AlBiInP in R3m, No. 160 was studied in DFT (LDA), where its cell volume per atom equals 27.6 Å³/atom.
Within PBE+D3(BJ), W2Mo2S3Se5 in Pm (+1.2% biaxial strain in the (001) plane) is found to have a cell volume per atom of 19.3 Å³/atom.
Within DFT-r2SCAN, As$_7$Ga$_7$PSb in Cm, No. 8 is found to have a cell volume per atom of 23.2 Å³/atom.
InFeO3 in R-3c was studied in DFT (LDA), where its cell volume per atom equals 9.8 Å³/atom. Measurements on InFeO3 (P63/mmc) find a volume of 11.67 Å³/atom (296 K, diffraction).